We ran r2SCAN on a two-dimensional crystal of CdGeBr2Cl4 (remark: doubtful: it includes the strain energy of another functional's geometry) and found that its enthalpy of mixing from the two-dimensional end members CdGeBr6 and CdGeCl6 of the same structure type is 2.166 meV per atom.
When the (110) surface of rutile GeO2 (P42/mnm) (15.9 Å film) is calculated with PBE, the surface energy σ is 0.82 J/m².
We ran SCAN on the point defect Ga_Ge in GeSi3 (R3m) (1 in every 7 substituted) (remark: doubtful: it includes the strain energy of another functional's geometry) and found that its substitution energy is 0.80 eV.
We ran PBEsol on a (110) slab of TiRuNiGa (P4mm) (thickness t = 4.3 Å) and found that its mean nearest-neighbour distance is 2.449 angstrom, its slab thickness between the outermost nuclei is 2.626 angstrom and its minimum atomic pair distance r_min is 2.424 angstrom.
When CaHfIrZn (F-43m) is calculated with PBEsol, the a-axis length is 6.639 angstrom.
We ran PBEsol on the point defect V_O^{0} in cubic perovskite SrSiO3 (40-atom supercell) and found that its computed largest energy gap near the Fermi level is 1.312 eV and its computed electronic gap between occupied and empty levels is 1.312 eV.
We ran PBE on the (001) surface of α-cristobalite SiO2 (P41212) (8.8 Å film) and found that its computed minimum direct energy gap is 3.733 eV. Experiment gives bulk SiO2 (P42/mnm) an optical gap of 8.75 eV (single crystal, 290 K, optical absorption threshold).
When a neutral In-on-P antisite (3-fold site) in In5BN4P2 (P3m1) (36-atom cell) is calculated with PBEsol, the average outward breathing displacement of the defect's nearest neighbours is 0.218 angstrom and the displacement d_max of the most displaced host atom is 0.225 angstrom.
When a neutral Nb-on-Li antisite (next to 2 Cu, 2 Li, 6 Nb and 1 Zr) in LiZrNbCu (Pmm2) (32-atom cell) is calculated with PBE, the DOS near E_F (about ±0.4 eV) is 0.858 states/eV per atom.
We ran MACE-MPA-0 (machine-learned potential) on MnFe2Ni3 (Pmmm) and found that its volume is 11.5 Å3/atom.
When TiGaAl (I41md) is calculated with PBE, the DOS near E_F (about ±0.4 eV) is 0.421 states/eV per atom.
When the (11-20) surface of Ge2Si (P3m1) (5.9 Å film, hydrogen-capped) is calculated with PBE, the computed E_g is 1.50 eV.
When a sheet of PbSnI6 (R3) (1 layer) is calculated with PBE+D3(BJ), the mean nearest-neighbour distance is 2.944 angstrom, the thickness between the outermost atoms is 3.481 angstrom and the a-axis length is 7.544 angstrom.
We ran PBEsol on NiAs-type ScTe (biaxially strained by +1% in the (0001) plane) and found that its a-axis length is 4.083 angstrom and its lattice parameter c is 6.861 angstrom. Experiment gives unstrained ScTe (NiAs type, P63/mmc) a = 4.13, c = 6.749 Å.
When a (010) slab of Ti2CrN3 (Immm) (thickness t = 4.2 Å) is calculated with PBEsol, the work function Φ is 3.45 eV.
When the point defect C_N (site 1 of 2) in HfWN (P31m) (doped with 16.7% carbon) is calculated with PBEsol, the DOS near E_F (about ±0.4 eV) is 0.298 states/eV per atom.
We ran r2SCAN on the point defect V_Ge^{0} (next to 2 Ge, 3 Si and 5 W) in WGeSi (Cm) (36-atom supercell) and found that its average outward breathing displacement of the defect's nearest neighbours is -0.054 angstrom and its displacement d_max of the most displaced host atom is 0.196 angstrom.
We ran PBE on cubic SrNbO3 and found that its computed E_g is 0.00 eV.
We ran r2SCAN on the point defect Sb_Se in MnSe (C2/m) (biaxial ε_∥ = +2% on (11-20), doping level 1/18) (remark: doubtful: it includes the strain energy of another functional's geometry) and found that its substitution energy is 2.88 eV.
We ran PBE+D3(BJ) on a two-dimensional crystal of TaS2 (R-3m) (number of layers: 1) and found that its work function Φ is 5.05 eV. Experiment gives TaS2 (P63/mmc) a work function of 5.6 eV.
When the point defect As_S in HfReS2Se2 (P-6m2) (1 in every 8 substituted) is calculated with PBE+D3(BJ), the a-axis length is 3.420 angstrom, the lattice parameter c is 12.21 angstrom, the ⟨d⟩ from the doped site to its 3 NNs is 2.608 angstrom and the volume change per atom is 0.242 %.
When the (100) surface of ε-Ag3Sn (Pmmn) (4.8 Å film) is calculated with MACE-MPA-0 (machine-learned potential), the surface energy σ is 0.55 J/m².
We ran PBE on a (0001)-oriented film of InAl3 (t ≈ 8 Å, outermost In atoms replaced with Cd) (remark: doubtful) and found that its DOS near E_F (about ±0.2 eV) is 0.565 states/eV per atom.
We ran HSE06 on anatase-type ZrO2 (I4_1/amd) and found that its computed minimum direct energy gap is 5.767 eV. In the lab, ZrO2 (monoclinic, P21/c) shows a smallest direct gap of 5.3 eV (electron energy loss spectroscopy).